DFT results

Task: estimate the PET-OMAD-S (machine-learned potential) result for a neutral Si vacancy defect (Vac_Si) (site 4 of 7) in monoclinic GePdPt7Si7 in Pm (relative to the pure elements, supercell of 32 atoms).
Answer: E_form 1.35 eV

Q: What does r2SCAN meta-GGA give for S-site As (As_S) in trigonal Ga2In2SSe3 in P3m1 (1-in-4 replacement) (remark: doubtful: it includes the strain energy of another functional's geometry)?
A: The substitutional energy is 1.34 eV.

Q: What does DFT (PBE) give for triclinic Ge2MgN8Si2Zn3 in P1?
A: The electron effective mass is 0.26 m_0.

Q: What does r2SCAN meta-GGA give for a neutral Co-on-Ag antisite defect (Co_Ag) in tetragonal AgAl2Co in P4/mmm (calculated in a cell of 32 atoms)?
A: The near-Fermi-level density of states (DOS, window half-width ≈ 0.4 eV) is 0.295 states/eV per atom, the electron spin polarization in an energy window around E_F is 10.41 %, the total spin magnetic moment of the cell is 5.922 μ_B and the maximum spin magnetic moment on a single atom is 1.320 μ_B.

Task: estimate the PBE+D3(BJ) result for monoclinic Pt2S2SeTe in Pm.
Answer: lattice parameter along the a axis 4.753 Å, b 3.755 Å and lattice parameter c 6.509 Å

Task: estimate the WC result for the cubic AuGaLi2(110) surface in F-43m (6.5 Å slab).
Answer: near-Fermi-level density of states (DOS, window half-width ≈ 0.2 eV) 0.359 states/eV per atom

Task: estimate the HSE06 hybrid DFT result for an isolated sheet of tetragonal O2PbSn in P4mm (2-layer slab) (remark: doubtful).
Answer: ionisation energy 6.01 eV

Task: estimate the r2SCAN meta-GGA result for the monoclinic Si4TiZr(001) surface in P2/c (8.5 Å slab).
Answer: avg. NN distance r_NN 2.511 Å, distance between the top and bottom atomic planes of the slab 7.838 Å and shortest interatomic distance d_min 2.417 Å

Q: What does PW91 give for the rhombohedral BiLuSbSc(11-20) surface in R3m (8.6 Å slab) (remark: doubtful: it includes the strain energy of another functional's geometry)?
A: The surface energy γ is 0.93 J m⁻².

Q: What does DFT (PBEsol) give for Sn-site Cr (Cr_Sn) (site 1 of 2) in rhombohedral CdO6Sn2Zn in R3 (1-in-8 replacement)?
A: The substitutional energy is 0.15 eV.

Q: What does LAK give for an isolated sheet of 1T-Se2Sn (3-layer slab)?
A: The theoretical energy band gap is 1.24 eV.
Measurements on bulk Se2Sn (1T layered hexagonal (trigonal), P-3m1) find a band gap of 1.0 eV (optical absorption).

Q: What does optB86b-vdW give for the trigonal AuCuSn2(11-20) surface in P-3m1 (8.5 Å slab)?
A: The near-Fermi-level density of states (DOS, window half-width ≈ 0.2 eV) is 0.427 states/eV per atom.

Q: What does rigid-ion Morse (force field) give for pseudobrookite Fe2O5Ti (remark: not the ground state)?
A: The volume per atom is 11.1 Å3/atom.
Measurements on it find a volume of 11.32 Å³/atom (diffraction).

Q: What does HSE06@PBE give for the (100) surface of matlockite-type BaFCl in P4/nmm (8.9 Å film)?
A: The ionisation energy is 7.42 eV.

Q: What does DFT (PBEsol) give for the rhombohedral Al3GaO6(11-20) surface in R-3 (9.7 Å slab)?
A: The avg. NN distance r_NN is 1.822 Å, the distance between the top and bottom atomic planes of the slab is 9.128 Å and the shortest interatomic distance d_min is 1.698 Å.

Q: What does PET-OMAD-S (machine-learned potential) give for orthorhombic MoSi8W3 in Cmmm?
A: The B_0 is 212 GPa.